Simulation summary

Na₄SiO₄ (sodium orthosilicate) [#2], at 300 K; r2SCAN; κL,a 3.0 W/m·K; lattice thermal conductivity along the b axis 2.8 W/m·K; lattice thermal conductivity along the c axis 2.9 W/m·K
B20 PtAl [#198], at 600 K; r2SCAN (remark: metallic, and in good metals electrons carry most of the heat; by r2SCAN, their part is 32 W/(m K) at 300 K; the lattice part leaves out scattering by electrons, so may be too high); lattice component of thermal conductivity (κl) 3.0 W/m·K; monoisotopic lattice thermal conductivity 3.0 W/m·K; lattice thermal conductivity at a grain size of 100 nm 2.4 W/m·K; lattice thermal diffusivity (D_lat) 1.1 mm²/s; isochoric heat capacity per unit volume 2.79 MJ/(m³ K); heat-capacity-weighted anharmonic linewidth (% of frequency) 2.7
brannerite-type manganese metavanadate [#12], at 300 K; r2SCAN+U; lattice component of thermal conductivity (κl) 4.1 W/m·K; monoisotopic lattice thermal conductivity 4.1 W/m·K; lattice thermal conductivity at a grain size of 100 nm 3.6 W/m·K; lattice thermal diffusivity (D_lat) 1.5 mm²/s; isochoric heat capacity per unit volume 2.70 MJ/(m³ K); heat-capacity-weighted anharmonic linewidth (% of frequency) 3.4
Cu₂CrSe₄ [#121], at 600 K; r2SCAN+rVV10; κL,a 2.8 W/m·K; lattice thermal conductivity along the b axis 2.8 W/m·K; lattice thermal conductivity along the c axis 0.65 W/m·K
MgCdTe2 [Pmc21], at 300 K; r2SCAN+rVV10; lattice component of thermal conductivity (κl) 4.1 W/m·K; monoisotopic lattice thermal conductivity 4.1 W/m·K; lattice thermal conductivity at a grain size of 100 nm 2.1 W/m·K; lattice thermal diffusivity (D_lat) 3.5 mm²/s; isochoric heat capacity per unit volume 1.17 MJ/(m³ K); heat-capacity-weighted anharmonic linewidth (% of frequency) 1.3
low-temperature monoclinic barium bismuthate [#14], at 300 K; r2SCAN; κL,a 1.3 W/m·K; lattice thermal conductivity along the b axis 1.2 W/m·K; lattice thermal conductivity along the c axis 1.2 W/m·K; vs experiment: BaBiO3 (C2/m): thermal conductivity 1.8 W/(m K) (single crystal, 300 K, 3-omega method), thermal conductivity 1.6 W/(m K) (295 K)
Sc₂SiS [#166], at 300 K; r2SCAN (remark: metallic, and in good metals electrons carry most of the heat; the lattice part leaves out scattering by electrons, so may be too high); lattice component of thermal conductivity (κl) 15 W/m·K; monoisotopic lattice thermal conductivity 16 W/m·K; lattice thermal conductivity at a grain size of 100 nm 12 W/m·K; lattice thermal diffusivity (D_lat) 8.0 mm²/s; isochoric heat capacity per unit volume 1.93 MJ/(m³ K); heat-capacity-weighted anharmonic linewidth (% of frequency) 0.67
ZnNiAl4O8 [R3m], at 600 K; r2SCAN+U; κL,a 3.6 W/m·K; lattice thermal conductivity along the b axis 3.6 W/m·K; lattice thermal conductivity along the c axis 2.9 W/m·K